{"formula": "ordered Ba₀.₅Ca₀.₅HfO₃", "sg": "I4mm", "xc": "r2SCAN+rVV10", "energy of formation [eV per atom]": -3.6}
{"formula": "orthorhombic SiSe₂", "sg": "Ibam", "xc": "r2SCAN+rVV10", "energy of formation [eV per atom]": -0.5, "experimental value": "formation enthalpy -180 kJ/mol (298 K, thermochemical tables)"}
{"formula": "spinel CdAl₂O₄", "xc": "r2SCAN0", "energy of formation [eV per atom]": -2.7, "experimental value": "formation enthalpy -1917 kJ/mol (298 K, Kubaschewski's thermochemical tables)"}
{"formula": "CdSb4O9", "sg": "P2/c", "xc": "DFT-r2SCAN", "energy of formation [eV per atom]": -1.4}
{"formula": "Cu5O2(AsO4)2", "sg": "P-1", "xc": "r2SCAN+U", "energy of formation [eV per atom]": -1.1}
{"formula": "La₂Si₃O₉", "sg": "P6₃/m", "xc": "r2SCAN0", "energy of formation [eV per atom]": -3.4}
{"formula": "SrNiAl₄", "sg": "Pmma", "xc": "DFT-r2SCAN", "energy of formation [eV per atom]": -0.4}
{"formula": "Sr4Se3S", "sg": "R-3m", "xc": "r2SCAN+rVV10", "energy of formation [eV per atom]": -2.4}
{"formula": "NaLaScSbO6", "sg": "Pc", "xc": "DFT-HSE06", "energy of formation [eV per atom]": -2.7}
{"formula": "ScMgIn", "sg": "P6₃/mmc", "xc": "r2SCAN+rVV10", "energy of formation [eV per atom]": -0.4}
{"formula": "SC16 GaAs", "xc": "DFT-r2SCAN", "energy of formation [eV per atom]": -0.3, "experimental value": "GaAs (F-43m): formation enthalpy -71 kJ/mol, or -0.368 eV/atom (298 K)"}
{"formula": "Mn₃Cr₂Ge₃O₁₂", "sg": "Ia3̄d", "xc": "r2SCAN+U", "energy of formation [eV per atom]": -2.1}
{"formula": "V₂SiO₄", "sg": "Fd3̄m", "xc": "r2SCAN+U", "energy of formation [eV per atom]": -2.6}
{"formula": "Lu₂Se", "sg": "P6₃/mmc", "xc": "optB86b-vdW", "energy of formation [eV per atom]": -1.0}
{"formula": "Y₃Se₂S₂", "sg": "C2/m", "xc": "DFT-r2SCAN", "energy of formation [eV per atom]": -2.3}
{"formula": "Hf2Ge", "sg": "I4/mcm", "xc": "DFT-r2SCAN", "energy of formation [eV per atom]": -0.7}